Calculated properties

We ran r2SCAN+rVV10 on Sn₂InBr₅ (space group I4/mcm) and found that its bulk modulus B_0 is 19 GPa.
We ran r²SCAN on CrO₂ (space group Pnma) and found that its bulk modulus B_0 is 135 GPa. Experimentally, CrO2 (P42/mnm) has a bulk modulus of 235 GPa (powder, high-pressure X-ray diffraction).
When In₂NbTi₃C₂ (space group P3m1) is calculated with r²SCAN, the bulk modulus B_0 is 148 GPa.
We ran r2SCAN+rVV10 on BiSb3S6 (space group Pmn21) and found that its bulk modulus B_0 is 32 GPa.
When Ta₅N₆ (space group P6₃/mcm) is calculated with r²SCAN, the bulk modulus B_0 is 309 GPa. As measured, it has a bulk modulus of 287 GPa (powder, synchrotron XRD in a diamond anvil cell to 41 GPa).
We ran r2SCAN+rVV10 on La₇PBr₁₂ (space group R-3) and found that its bulk modulus B_0 is 21 GPa.
When Hf₂AcN₃ (space group P-3m1) is calculated with r²SCAN, the bulk modulus B_0 is 188 GPa.
When PdRh₃La₆ (space group R3) is calculated with r²SCAN, the bulk modulus B_0 is 55 GPa.
We ran r2SCAN+rVV10 on MgKAs (space group P4/nmm) and found that its bulk modulus B_0 is 32 GPa.
We ran r²SCAN on Fe₆ErGe₆ (space group P6/mmm) and found that its bulk modulus B_0 is 130 GPa.
We ran r²SCAN on Zr₂ScSi₂ (space group P4/mbm) and found that its bulk modulus B_0 is 125 GPa.
We ran r2SCAN+rVV10 on 1T-MoS₂ and found that its bulk modulus B_0 is 52 GPa. Experiment gives MoS2 (P63/mmc) a bulk modulus of 53.4 GPa.
When ZnSr₂SbP (space group Cmc2₁) is calculated with r²SCAN, the bulk modulus B_0 is 41 GPa.
When cubic Sc2O3 (space group Ia-3) is calculated with r2SCAN+rVV10, the bulk modulus B_0 is 186 GPa. Experiment gives Sc2O3 (Ia-3) a bulk modulus of 198 GPa (single crystal, equation of state).
When Sc5Te3 (space group P63/mcm) is calculated with r²SCAN, the bulk modulus B_0 is 74 GPa.
We ran r²SCAN on Mg₂Sc₆N (space group Fm-3m) and found that its bulk modulus B_0 is 65 GPa.
We ran r²SCAN on Ti₃Se₄ (space group P6₃/m) and found that its bulk modulus B_0 is 56 GPa.
When TaNaB₄ (space group P6/mmm) is calculated with r²SCAN, the bulk modulus B_0 is 152 GPa.
We ran r²SCAN on CdSmCsS₃ (space group Cmcm) and found that its bulk modulus B_0 is 27 GPa.
When InAu (space group P6₃/mmc) is calculated with r²SCAN, the bulk modulus B_0 is 86 GPa.
We ran r²SCAN on BiCuBa (space group P6₃/mmc) and found that its bulk modulus B_0 is 43 GPa.
We ran GGA-PBEsol on Sc₄TlSe₃ (space group P6₃/mmc) and found that its bulk modulus B_0 is 82 GPa.
When NiTeO₄ (space group P2₁/c) is calculated with r²SCAN, the bulk modulus B_0 is 167 GPa.
We ran r2SCAN+rVV10 on claudetite II (As₂O₃) and found that its bulk modulus B_0 is 21 GPa. In the lab, it shows a bulk modulus of 21 GPa (synchrotron powder diffraction in helium to 30 GPa).
When AlVB (space group Cmcm) is calculated with r²SCAN, the bulk modulus B_0 is 183 GPa.
We ran r²SCAN on GaFe₃N (space group R-3m) and found that its bulk modulus B_0 is 163 GPa.
When L12 Al₃Y is calculated with r²SCAN, the bulk modulus B_0 is 82 GPa.
When Ti₈BiO₇ (space group Cmmm) is calculated with r²SCAN, the bulk modulus B_0 is 165 GPa.
When Ga₃CoYGe (space group I4mm) is calculated with r²SCAN, the bulk modulus B_0 is 97 GPa.
When AlBeTa₄ (space group P4/mcc) is calculated with r²SCAN, the bulk modulus B_0 is 193 GPa.
We ran r²SCAN on CoCaSrN₂ (space group C2/m) and found that its bulk modulus B_0 is 76 GPa.
We ran r2SCAN+U+rVV10 on O1-CoO2 (space group P-3m1) and found that its bulk modulus B_0 is 78 GPa.